{"formula": "NiHgF3", "sg": "Pm-3m, #221", "case": "AFM, alternating (001) planes", "xc": "DFT (LDA)", "magnetic moment [μB/atom]": 0.0}
{"formula": "rhombohedral GdOF", "xc": "DFT-PBEsol", "volume [Å³/atom]": 14}
{"formula": "Cu3CTe", "sg": "Amm2, #38", "xc": "DFT-PBEsol", "density of states within about 0.2 eV of the Fermi level [states/eV per atom]": 0.523}
{"formula": "wurtzite LaN", "sg": "P6_3mc, #186", "xc": "MACE-MPA-0 (machine-learned potential)", "remark": "doubtful: it relaxed to a cell whose proportions differ from the given one's by over 8%", "bulk modulus [GPa]": 89, "expt.": "LaN (Fm-3m): bulk modulus = 135.5 GPa (powder, high-pressure XRD)"}
{"formula": "Sc3BN4", "sg": "Amm2, #38", "xc": "DFT-HSE06", "calculated smallest direct gap [eV]": 1.579}
{"formula": "SnWS3Se", "sg": "P3m1", "xc": "rev-vdW-DF2", "formation energy [eV/atom]": -0.4}
{"formula": "TaPtAl2", "sg": "I4/mmm, #139", "xc": "PBE+SOC", "calculated band gap [eV]": 0.0}
{"formula": "hcp Ni", "xc": "DFT-PBEsol", "density of states within about 0.2 eV of the Fermi level [states/eV per atom]": 1.965, "spin polarisation near the Fermi level [%]": -82.56, "shear modulus (Hill average) [GPa]": 90.37, "Young's modulus (Hill average) [GPa]": 239.7, "largest spin moment on one atom [μB]": 0.652, "energy relative to the fcc structure [meV/atom]": 25.79, "expt.": "Ni (Fm-3m): shear modulus = 77 GPa (approximate), Young's modulus = 214 GPa (293 K), ordered moment = 0.62 μB (for Ni, neutron scattering)"}
{"formula": "Pb3P2As4Br4", "sg": "P3m1, #156", "case": "keeping the Pb3P2As4I4 lattice", "xc": "rev-vdW-DF2", "mean distance to the nearest neighbour [Å]": 2.462, "mean distance from the Br site to its first shell of neighbours [Å]": 2.403}
{"formula": "SnPbSSe", "case": "2D sheet", "xc": "AM05", "remark": "without LO-TO splitting", "highest zone-center phonon [cm-1]": 261}
{"formula": "Na5MnO5", "sg": "C2/c", "case": "spins alternating (001) planes", "xc": "DFT-PBEsol", "density [g/cm³]": 2.914, "mean distance to the nearest neighbour [Å]": 1.997}
{"formula": "MnFeCo3Ni3", "sg": "Pmmm, #47", "xc": "PET-OMat-S (machine-learned potential)", "formation energy [eV/atom]": 0.0}
{"formula": "TiGe", "sg": "P63/mmc", "xc": "rSCAN", "remark": "doubtful", "mean Fermi velocity [10⁵ m/s]": 3.102}
{"formula": "γ-Li3PO4", "xc": "DFT-PBE", "electron effective mass [m_e]": 0.62}
{"formula": "Mn2AlB2 MAB phase", "sg": "Cmmm, #65", "case": "uniaxial strain ∥ [100]: +0.5%", "xc": "DFT-PBE", "longest distance from Al to its first shell of neighbours [Å]": 2.277, "mean transverse strain [%]": -0.149}
{"formula": "Ca2InVO6", "sg": "P4/mmm, #123", "xc": "DFT-r2SCAN", "volume [Å³/atom]": 12}